DFT results

DFT-r2SCAN predicts that Ag2B (P6_3/mmc) has a formation enthalpy of 0.80 eV per atom.
PET-MAD-S 1.6 (machine-learned potential) predicts that CdHfPd2 (Fm-3m) has a formation enthalpy of -0.61 eV per atom.
OFR2 predicts that Cu3Ir (P6_3/mmc) (remark: doubtful: it includes the strain energy of another functional's geometry) has a formation enthalpy of 0.15 eV per atom.
DFT-HSE06 predicts that MgCdTe2 (C2/m) (remark: doubtful: it includes the strain energy of another functional's geometry) has a formation enthalpy of -0.66 eV per atom.
DFT-HSE06 predicts that Hf4AgHgN2 (P-6m2) (1 + 1 superlattice) has a formation enthalpy of -0.96 eV per atom.
DFT-HSE06 predicts that B2 ScPd (remark: doubtful: it includes the strain energy of another functional's geometry) has a formation enthalpy of -1.03 eV per atom. When ScPd (Pm-3m) is measured, the formation enthalpy is -178.6 kJ/mol (powder, direct synthesis calorimetry).
SOGGA gives NbSe (P-6m2) a formation enthalpy of -0.70 eV per atom.
DFT-PBEsol predicts that YIrAs (I4_1md) has a formation enthalpy of -0.98 eV per atom.
MS-PBEl predicts that L12 MnNi3 (remark: doubtful: it includes the strain energy of another functional's geometry) has a formation enthalpy of -0.19 eV per atom.
DFT-HSE06 predicts that NbW3 (Immm) has a formation enthalpy of -0.06 eV per atom.
DFT-r2SCAN gives Ni2Pd2Au (Pmmn) (2 + 2 superlattice) (remark: doubtful: it includes the strain energy of another functional's geometry) a formation enthalpy of 0.04 eV per atom.
DFT-HSE06 gives CuInSeS (Pmm2) (3 + 3 superlattice) a formation enthalpy of -0.61 eV per atom.